Calculated properties

[r2SCAN+rVV10] Au3Pb2 (Fdd2): volume = 22.4 A^3/atom
[r2SCAN+U] Sr3CdV12O32 (#12): volume = 13.8 A^3/atom
[r2SCAN meta-GGA] Sr3GdRhO6 (#167): volume = 14.4 A^3/atom
[r2SCAN+rVV10] CsCl-type YCu: volume = 20.5 A^3/atom
[r2SCAN meta-GGA] K24Ag7RhF48 (P-1): volume = 16.4 A^3/atom
[DFT (PBEsol)] Ni5S8 (#216): volume = 15.4 A^3/atom
[r2SCAN meta-GGA] Mg2AlCr3S8 (#166): volume = 18.8 A^3/atom
[r2SCAN meta-GGA] Sc7Ir2S2 (Imm2): volume = 19.4 A^3/atom
[HSE06 hybrid DFT] AuGeSiP3 (#8): volume = 19.8 A^3/atom
[rev-vdW-DF2] InSeS (#14): volume = 25.9 A^3/atom
[r2SCAN+rVV10] SrEr2O4 (#62): volume = 14.1 A^3/atom
[HSEsol] Cs10As2S8ICl3 (#8): volume = 40.3 A^3/atom
[r2SCAN meta-GGA] LaScPt2Ge2 (#164): volume = 19.9 A^3/atom
[r2SCANh] Ba4CaSn11O16 (Pm): volume = 19.5 A^3/atom
[HSE06 hybrid DFT] LiVMoO6 (#11): volume = 11.8 A^3/atom
[r2SCAN meta-GGA] Rb2UO4 (I4/mmm): volume = 19.0 A^3/atom
[r2SCAN+rVV10] In2SiI8 (#12): volume = 41.0 A^3/atom
[r2SCAN meta-GGA] Fe13Si3 (#221): volume = 11.3 A^3/atom
[r2SCAN+rVV10] Na2WTe4O12 (#15): volume = 13.9 A^3/atom
[r2SCAN+rVV10] Na2Hf3Te6 (#12): volume = 29.2 A^3/atom
[r2SCAN meta-GGA] Fe2CoAl (#129): volume = 11.7 A^3/atom
[r2SCAN meta-GGA] Mg4Ti5OsO16 (#1): volume = 11.0 A^3/atom
[r2SCAN meta-GGA] Sc6Ru5 (Immm): volume = 17.7 A^3/atom
[r2SCAN meta-GGA] CaTi2SnO6 (#38): volume = 12.8 A^3/atom
[r2SCAN meta-GGA] La2ZnBi4 (P-4m2): volume = 31.0 A^3/atom
[r2SCAN meta-GGA] Heusler Au2ZrIn: volume = 19.4 A^3/atom [measured: volume 19.05 Å³/atom (diffraction)]
[r2SCAN meta-GGA] Ta7Nb8PtC16 (#2): volume = 11.2 A^3/atom
[r2SCAN meta-GGA] Ho2Pd2In (#127): volume = 21.4 A^3/atom
[r2SCAN meta-GGA] Ru2Ir3 (#15): volume = 13.9 A^3/atom
[r2SCAN meta-GGA] MgSc2O4 (#227): volume = 11.9 A^3/atom
[r2SCAN meta-GGA] Ta5Ga2C3 (R-3m): volume = 13.5 A^3/atom
[r2SCAN+rVV10] KGaTe2 (#43): volume = 35.5 A^3/atom